* Ga2Co7Y3 (space group R-3m): r2SCAN V/N 15.1 A^3/atom
* C14H22O8P2S2 (space group P-1): r2SCAN+rVV10 V/N 9.5 A^3/atom [observed: volume 10.15 Å³/atom (295 K, diffraction)]
* Ba4Ni (space group Pm-3m): r2SCAN V/N 50.8 A^3/atom
* Ba3Sr2Mg3 (space group Immm): r2SCAN V/N 46.0 A^3/atom
* Ti2Zr2Mg3 (space group Cmmm): r2SCAN V/N 21.4 A^3/atom
* OsPb2SrO6 (space group P21/c): r2SCAN V/N 15.1 A^3/atom
* ZnNb4Ti4 (space group I4/mmm): r2SCAN V/N 16.9 A^3/atom
* V4Ti2C3P3 (space group C2/c): r2SCAN V/N 11.5 A^3/atom
* ZnNi5Fe6 (space group Cmmm): r2SCAN V/N 11.4 A^3/atom
* PuPO4 monazite: r2SCAN+U V/N 12.4 A^3/atom
* MnCuCs2Cl6 (space group P4/nmm): r2SCAN+U+rVV10 V/N 25.6 A^3/atom
* Sc6Co2Au (space group Immm): r2SCAN V/N 19.4 A^3/atom